DFT results

crystal  space group  case  method  remark  result  expt.
PtNiSi2  Pmn21  (100) surface, 5.2 Å film  r2SCAN  -  work function Φ 4.77 eV  -
ordered CdTe<sub>0.25</sub>Se<sub>0.5</sub>S<sub>0.25</sub>  P-42m  -  PET-OMAD-S (machine-learned potential)  -  bulk modulus 50 GPa  -
Sb<sub>2</sub>SeTe<sub>2</sub> (010) surface  Pm  thickness t = 14.7 Å  PBE  -  ionisation energy 4.89 eV  -
ScVAs2Cl2  Pm  sheet, 2 layers  PBE+D3(BJ)  -  mean NN distance 2.457 Å; geometric thickness (center to center of the outermost atoms) 11.33 Å; mean spacing of neighbouring layers 6.861 Å  -
LiNi2Sn  Fm-3m  (110) surface, 10.6 Å film  PBE  -  work function Φ 4.11 eV  -
NbO  Pm-3m  -  r2SCAN+rVV10  -  volume per atom 12.4 A^3/atom  volume 12.44 Å³/atom (diffraction)
Hf<sub>3</sub>S<sub>3</sub>Te<sub>2</sub>Se  P31m  -  PBE+D3(BJ)  -  electronic DOS in a window of about ±0.4 eV centered on the Fermi energy 0.151 states/eV per atom; enthalpy of mixing ΔH<sub>mix</sub> from the P3m1 end members HfSSe and HfSTe 5.622 meV/atom  -
ordered In<sub>0.4</sub>Al<sub>0.6</sub>P  Imm2  -  PBEsol  -  computed VBM–CBM gap 1.16 eV  -
Ir<sub>2</sub>SbAsS<sub>2</sub>  P2<sub>1</sub>  -  LDA  doubtful: it includes the strain energy of another functional's geometry  formation energy from the elements -0.64 eV/atom  -
MoSi2-type Ti2Zn  I4/mmm  (110) surface, 6.4 Å film  RPBE  doubtful: it includes the strain energy of another functional's geometry  E<sub>surf</sub> 2.01 J/m2  -
Cd3S2Se  P-3m1  As substituting for S, 1 in 8  r2SCAN  -  unit-cell edge length a 3.913 Å; c-axis length 9.667 Å; ⟨d⟩ from the doped site to its 6 NNs 2.762 Å; relative change in volume per atom 1.005 %  -
ordered CuAl<sub>0.5</sub>Ga<sub>0.5</sub>O<sub>2</sub> (11-20) surface  P-3m1  thickness t = 5.9 Å  PBE  -  mean NN distance 1.841 Å; distance between the top and bottom atomic planes of the slab 4.735 Å; minimum atomic pair distance r<sub>min</sub> 1.780 Å  -
HfPtSi<sub>2</sub> (100) surface  Pmn2<sub>1</sub>  thickness t = 8.2 Å  LDA  -  electronic DOS in a window of about ±0.2 eV centered on the Fermi energy 0.395 states/eV per atom  -
NbMoS<sub>2</sub>Se<sub>2</sub>  P3m1  v<sub>Se</sub><sup>×</sup> defect (next to 3 Nb), 24-site supercell, all Δμ = 0 relative to the elemental phases  PBE+D3(BJ)  -  E<sub>form</sub> 2.31 eV  -
W2CTa  R-3m  Bi substituting for Ta, 1 in 7  r2SCAN  -  unit-cell edge length a 3.039 Å; c-axis length 21.20 Å; ⟨d⟩ from the doped site to its 12 NNs 3.009 Å; relative change in volume per atom 0.693 %  -
ZnAl<sub>2</sub>S<sub>4</sub>  Fd-3m  v<sub>Al</sub><sup>×</sup> defect, 28-site supercell, all Δμ = 0 relative to the elemental phases  MACE-MPA-0 (machine-learned potential)  -  E<sub>form</sub> 6.06 eV  -
CuCl  P42/ncm  sheet, 2 layers  HSE06  -  ionisation energy 6.81 eV  -
InGaAlAs<sub>3</sub> (100) surface  Imm2  thickness t = 8.2 Å  PBEsol+D3  doubtful: it includes the strain energy of another functional's geometry  E<sub>surf</sub> 0.82 J/m2  -
InAl2N2P  P3m1  (11-20) surface, 5.2 Å film  r2SCAN  -  E<sub>surf</sub> 1.11 J/m2  -
Ga<sub>2</sub>InAsSb<sub>2</sub>  P3m1  Sn<sub>Sb</sub> defect (next to 1 Ga and 3 In), 1-in-8 replacement  PBEsol  -  electronic DOS in a window of about ±0.4 eV centered on the Fermi energy 0.121 states/eV per atom  -
B2 RuAl (110) surface  Pm-3m  thickness t = 10.5 Å  PBE  doubtful: it includes the strain energy of another functional's geometry  E<sub>surf</sub> 2.27 J/m2  -
KP2  Fd-3m  -  PET-OMat-S (machine-learned potential)  -  formation energy from the elements 0.05 eV/atom  -
TaNbCN  Imm2  (100) surface, 7.5 Å film  PET-MAD-S 1.6 (machine-learned potential)  -  E<sub>surf</sub> 3.23 J/m2  -
CoZn  P6<sub>3</sub>/mmc  -  PET-OMat-S (machine-learned potential)  -  stiffness matrix element C44 48.89 GPa; ν<sub>H</sub> 0.343; aggregate compressional wave velocity V<sub>P</sub> 4.905 km/s; polycrystalline transverse sound velocity 2.397 km/s; θ<sub>D</sub>^el 347.8 K  -